We ran r2SCAN on In5NAs4 (No. 160) and found that its volume per atom is 25.8 Å3/atom.
We ran PBEsol on quartz (SiO2) (No. 154) (+2.25% axial strain in the [0001] direction) and found that its volume per atom is 13.2 Å3/atom. In experiments on unstrained SiO2 (P3221), the volume is 12.55 Å³/atom (diffraction).
We ran r2SCAN on B2 PdBe (Pm-3m) and found that its volume per atom is 11.2 Å3/atom. In the lab, it shows a volume of 11.13 Å³/atom (diffraction).
We ran PBEsol on ordered Ga0.5Al0.5N (No. 156) (+2% axial strain in the [0001] direction) and found that its volume per atom is 11.1 Å3/atom.
We ran PET-OMAD-S+D3(BJ) (machine-learned potential) on ordered SnS0.75Se1.25 (No. 8) (-3% equibiaxial strain in (010)) and found that its volume per atom is 21.7 Å3/atom.
When rhombohedral LaCrO3 is calculated with PBE, the volume per atom is 11.8 Å3/atom. Experiment gives it a volume of 11.79 Å³/atom (diffraction).
We ran PET-MAD-S 1.6 (machine-learned potential) on AlB5N6 (No. 8) (-2.4% equibiaxial strain in (100)) and found that its volume per atom is 6.4 Å3/atom.
We ran SevenNet-l3i5 (machine-learned potential) on In2B2AlP5 (No. 8) and found that its volume per atom is 17.4 Å3/atom.